Computed values

According to WC, lanthanum yttrium oxide (R-3, rhombohedral) (under an applied pressure of 9 GPa) has a volume per atom of 14.7 A^3/atom.
At the HSE06 level, BeMg3S2Se2 (R3m, rhombohedral) (-2.25% (10-10) biaxial strain) shows a volume per atom of 22.7 A^3/atom.
According to SevenNet-0+D3(BJ) (machine-learned potential), C4H6I2N2Zn (Cmcm, orthorhombic) has a volume per atom of 16.0 A^3/atom. In experiments on it, the volume is 17.37 Å³/atom (220 K, diffraction).
According to r²SCAN+D3(BJ), C4H7BrINS2 (Cc, monoclinic) (uniaxial [100] strain of -3%) has a volume per atom of 13.8 A^3/atom. When unstrained C4H7BrINS2 (Cc) is measured, the volume is 14.56 Å³/atom (293 K, diffraction).